Calculated properties

Q: What does PBEsol give for MnCd3 in P4/mmm?
A: The volumetric mass density is 8.830 g/cm³, the average distance from each atom to its closest neighbor is 2.928 Å, the a-axis length is 4.318 Å, the unit-cell edge length c is 3.956 Å and the mean bond length between the Cd site and its 12 nearest neighbours is 2.970 Å.

Q: What does PBE give for CuScO2 (copper scandium oxide) in P-6m2?
A: The volumetric mass density is 4.647 g/cm³, the average distance from each atom to its closest neighbor is 2.123 Å, the a-axis length is 3.678 Å, the unit-cell edge length c is 4.286 Å and the mean bond length between the Sc site and its 4 nearest neighbours is 2.128 Å.

Task: estimate the PBE result for CuAu-ordered GaAlAs2 in P-4m2.
Answer: volumetric mass density 4.303 g/cm³ and average distance from each atom to its closest neighbor 2.487 Å

In experiments on PdSn4 (Ccce), a = 6.442, b = 11.445, c = 6.389 Å (diffraction, on the paper's own axes).
Task: estimate the PBEsol result for PdSn4 in Ccce.
Answer: volumetric mass density 8.193 g/cm³, average distance from each atom to its closest neighbor 2.779 Å, a-axis length 6.428 Å, lattice parameter b 11.44 Å, unit-cell edge length c 6.410 Å and mean bond length between the Pd site and its 8 nearest neighbours 2.788 Å

When Mo5Si3 (I4/mcm) is measured, the density is 8.24 g/cm³ (tetragonal) and a = 9.642, c = 4.905 Å (W5Si3 type).
Task: estimate the PBE result for D8m pentamolybdenum trisilicide.
Answer: volumetric mass density 8.135 g/cm³, average distance from each atom to its closest neighbor 2.519 Å, a-axis length 9.675 Å, unit-cell edge length c 4.919 Å and mean bond length between the Si site and its 10 nearest neighbours 2.638 Å

Task: estimate the rev-vdW-DF2 result for Ge2BiScO5 in P3m1.
Answer: volumetric mass density 6.086 g/cm³, average distance from each atom to its closest neighbor 2.083 Å, a-axis length 3.299 Å, unit-cell edge length c 13.87 Å and mean bond length between the Bi site and its 3 nearest neighbours 2.386 Å

Task: estimate the r2SCAN result for Li2BiSbO4 in Pmma.
Answer: volumetric mass density 6.440 g/cm³, average distance from each atom to its closest neighbor 2.139 Å, a-axis length 4.401 Å, lattice parameter b 4.281 Å, unit-cell edge length c 11.18 Å and mean bond length between the O site and its 6 nearest neighbours 2.323 Å

Q: What does PBE give for In5N3As2 in I-4m2?
A: The volumetric mass density is 6.128 g/cm³, the average distance from each atom to its closest neighbor is 2.321 Å, the a-axis length is 3.887 Å, the unit-cell edge length c is 27.48 Å and the mean bond length between the N site and its 4 nearest neighbours is 2.252 Å.

Q: What does PBE give for W2IrAg in Pmm2?
A: The volumetric mass density is 17.68 g/cm³, the average distance from each atom to its closest neighbor is 2.781 Å, the a-axis length is 2.785 Å, the lattice parameter b is 4.535 Å, the unit-cell edge length c is 4.967 Å and the mean bond length between the Ag site and its 12 nearest neighbours is 2.813 Å.

Q: What does PBE give for PdCoSi4 in P4/mmm?
A: The volumetric mass density is 5.338 g/cm³, the average distance from each atom to its closest neighbor is 2.359 Å, the a-axis length is 3.810 Å, the unit-cell edge length c is 5.950 Å and the mean bond length between the Pd site and its 8 nearest neighbours is 2.511 Å.

In the lab, CdPt3 (Pm-3m) shows a = 3.977 Å (α', ordered Cu3Au type).
Task: estimate the PBE result for CdPt3 in Pm-3m.
Answer: volumetric mass density 17.57 g/cm³, average distance from each atom to its closest neighbor 2.857 Å, a-axis length 4.040 Å and mean bond length between the Cd site and its 12 nearest neighbours 2.857 Å

Task: estimate the PBE result for PdInAl in F-43m.
Answer: volumetric mass density 6.837 g/cm³, average distance from each atom to its closest neighbor 2.695 Å, a-axis length 6.224 Å and mean bond length between the Pd site and its 8 nearest neighbours 2.695 Å

Task: estimate the PBE result for NbW in Cmmm.
Answer: volumetric mass density 13.60 g/cm³, average distance from each atom to its closest neighbor 2.795 Å, a-axis length 3.235 Å, lattice parameter b 4.559 Å, unit-cell edge length c 4.582 Å and mean bond length between the W site and its 8 nearest neighbours 2.800 Å

Q: What does PBE give for Li2Fe2PAs in P4mm (spins alternating (100) planes)?
A: The volumetric mass density is 4.588 g/cm³ and the average distance from each atom to its closest neighbor is 2.382 Å.

Task: estimate the LDA result for TiNbO4 in I-4m2.
Answer: volumetric mass density 4.807 g/cm³, average distance from each atom to its closest neighbor 1.974 Å, a-axis length 3.888 Å, unit-cell edge length c 9.361 Å and mean bond length between the Ti site and its 6 nearest neighbours 1.978 Å

Task: estimate the PBEsol result for Ca5As3H in P63/mcm.
Answer: volumetric mass density 3.551 g/cm³, average distance from each atom to its closest neighbor 2.812 Å, a-axis length 8.391 Å, unit-cell edge length c 6.537 Å and average distance from the Ca site to its first coordination shell 3.148 Å

Task: estimate the rVV10 result for SbB3P4 in Amm2.
Answer: volumetric mass density 2.973 g/cm³, average distance from each atom to its closest neighbor 1.979 Å, a-axis length 3.347 Å, lattice parameter b 14.23 Å, unit-cell edge length c 13.04 Å and mean bond length between the Sb site and its 3 nearest neighbours 2.361 Å

Task: estimate the PBEsol result for SiAl5 in C2/m.
Answer: volumetric mass density 2.858 g/cm³, average distance from each atom to its closest neighbor 2.780 Å, a-axis length 12.07 Å, lattice angle β of the conventional cell 103.7 degrees and mean bond length between the Si site and its 12 nearest neighbours 2.800 Å

Task: estimate the PBE result for Cd3Hg3S4Se2 in P3m1.
Answer: volumetric mass density 6.102 g/cm³, average distance from each atom to its closest neighbor 2.601 Å, a-axis length 4.284 Å, unit-cell edge length c 20.98 Å and mean bond length between the Hg site and its 4 nearest neighbours 2.633 Å

Experiment gives InN (P63mc) a density of 6.89 g/cm³ (hexagonal) and a = 3.53 Å (300 K).
Task: estimate the PBE result for wurtzite indium nitride.
Answer: volumetric mass density 6.635 g/cm³, average distance from each atom to its closest neighbor 2.186 Å, a-axis length 3.584 Å, unit-cell edge length c 5.796 Å and mean bond length between the In site and its 4 nearest neighbours 2.188 Å

Q: What does PBEsol give for YCu2InO4 in C2/m?
A: The volumetric mass density is 5.675 g/cm³, the average distance from each atom to its closest neighbor is 1.915 Å, the a-axis length is 11.60 Å, the lattice parameter b is 3.428 Å, the unit-cell edge length c is 5.902 Å and the lattice angle β of the conventional cell is 100.1 degrees.

Task: estimate the LDA result for LiRh4Au2Cd in Pmmm.
Answer: volumetric mass density 13.14 g/cm³, average distance from each atom to its closest neighbor 2.655 Å, a-axis length 2.726 Å, lattice parameter b 5.393 Å, unit-cell edge length c 7.952 Å and mean bond length between the Rh site and its 12 nearest neighbours 2.745 Å

Task: estimate the PBEsol result for Zr2TiN3 in C2/m.
Answer: volumetric mass density 6.865 g/cm³ and average distance from each atom to its closest neighbor 2.206 Å

Q: What does r2SCAN give for In4P2NSb in R3m?
A: The volumetric mass density is 5.431 g/cm³, the average distance from each atom to its closest neighbor is 2.443 Å, the a-axis length is 4.111 Å, the unit-cell edge length c is 41.18 Å and the mean bond length between the N site and its 4 nearest neighbours is 2.360 Å.

Q: What does rev-vdW-DF2 give for Sn2SSe in Pmn21?
A: The volumetric mass density is 5.575 g/cm³, the average distance from each atom to its closest neighbor is 2.716 Å, the a-axis length is 4.109 Å, the lattice parameter b is 11.46 Å, the unit-cell edge length c is 4.406 Å and the mean bond length between the Sn site and its 3 nearest neighbours is 2.745 Å.

Q: What does PBEsol give for SiGe in P63/mmc?
A: The volumetric mass density is 4.742 g/cm³, the average distance from each atom to its closest neighbor is 2.605 Å, the a-axis length is 3.760 Å, the unit-cell edge length c is 5.761 Å and the shortest interatomic distance involving Si is 2.605 Å.

Experimentally, unstrained ScN (cubic, Fm-3m) has a density of 4.21 g/cm³ (theoretical (fully dense) density).
Task: estimate the PBE result for cubic scandium nitride (+1% biaxial strain in the (001) plane).
Answer: volumetric mass density 4.185 g/cm³, average distance from each atom to its closest neighbor 2.247 Å, smallest first-neighbour distance of nitrogen 2.247 Å, longest N–X distance (X = first-shell neighbor) 2.282 Å and strain along the (001) plane normal -0.536 %

Measurements on KNbO3 (orthorhombic, Amm2) find a density of 4.621 g/cm³ (single crystal).
Q: What does PBE give for rhombohedral perovskite potassium niobate?
A: The volumetric mass density is 4.470 g/cm³, the average distance from each atom to its closest neighbor is 2.070 Å, the a-axis length is 5.730 Å, the unit-cell edge length c is 7.054 Å and the mean bond length between the K site and its 6 nearest neighbours is 2.823 Å.

Task: estimate the PBE+D3(BJ) result for ZnNSe3 in C2/m.
Answer: volumetric mass density 5.420 g/cm³, average distance from each atom to its closest neighbor 2.024 Å, a-axis length 5.910 Å, lattice parameter b 10.19 Å, unit-cell edge length c 6.794 Å and lattice angle β of the conventional cell 108.7 degrees

Task: estimate the r2SCAN result for ZrNb2TaSi8 in C222.
Answer: volumetric mass density 6.289 g/cm³, average distance from each atom to its closest neighbor 2.569 Å, a-axis length 4.863 Å, lattice parameter b 8.720 Å, unit-cell edge length c 8.501 Å and mean bond length between the Nb site and its 14 nearest neighbours 2.898 Å

Q: What does PBEsol give for Sr2HfNbO6 in P4/mmm?
A: The volumetric mass density is 6.746 g/cm³, the average distance from each atom to its closest neighbor is 2.185 Å, the a-axis length is 5.738 Å, the unit-cell edge length c is 4.057 Å and the mean bond length between the Nb site and its 6 nearest neighbours is 2.013 Å.

Q: What does r2SCAN give for Ba3Ti2PbO9 in Cmmm?
A: The volumetric mass density is 6.922 g/cm³, the average distance from each atom to its closest neighbor is 2.155 Å, the a-axis length is 5.776 Å, the lattice parameter b is 17.34 Å, the unit-cell edge length c is 4.114 Å and the mean bond length between the Pb site and its 6 nearest neighbours is 2.134 Å.